First-principles data

r2SCAN+D3(BJ) gives PtTiNb2S8 (#156) (biaxially strained by +2.4% in the (0001) plane) a volume of 19.9 Å^3/atom. PBEsol gives Ga4AlN4As (#119) (at 10 GPa) a volume of 12.3 Å^3/atom. HSE06 predicts that TaNbW2Mo8 (P-1) has a volume of 15.8 Å^3/atom. PBEsol predicts that In2O3 (Pbcn) has a volume of 12.3 Å^3/atom. As measured, In2O3 (R-3c) has a volume of 12.61 Å³/atom (diffraction). vdW-DF2 predicts that TlGeSbCl6 (#149) (remark: doubtful: it relaxed to a cell whose proportions differ from the given one's by over 8%) has a volume of 32.2 Å^3/atom. rVV10 gives HfSSe (#156) (biaxially strained by -1% in the (0001) plane) a volume of 23.9 Å^3/atom. HISS predicts that Pt2CuAl (#65) has a volume of 13.7 Å^3/atom. PET-OMAD-S (machine-learned potential) predicts that ScIn2AlN4 (#166) (at 4 GPa) has a volume of 10.9 Å^3/atom. rev-vdW-DF2 predicts that HfGeSe (#129) has a volume of 19.1 Å^3/atom. Measurements on it find a volume of 18.61 Å³/atom (diffraction). PET-MAD-S 1.6 (machine-learned potential) gives rock-salt AlAs a volume of 18.3 Å^3/atom. In experiments on AlAs (F-43m), the volume is 22.67 Å³/atom (diffraction). r²SCAN predicts that Rb2TlInO4 (P2/m) (+2% biaxial strain in the (010) plane) has a volume of 16.6 Å^3/atom. MS0 gives L12 Pt3Sn (biaxially strained by -1% in the (001) plane) a volume of 15.6 Å^3/atom. In the lab, unstrained Pt3Sn (Pm-3m) shows a volume of 16.00 Å³/atom (diffraction). PBEsol gives Sr2Li2SSeF2 (P4mm) a volume of 17.8 Å^3/atom. r²SCAN gives BaMg2As2 (#139) a volume of 25.8 Å^3/atom. PBEsol gives K2CaSnO4 (#10) a volume of 14.8 Å^3/atom. TM predicts that K2HfH6 (P-62m) (+0.5% biaxial strain in the (0001) plane) has a volume of 12.2 Å^3/atom.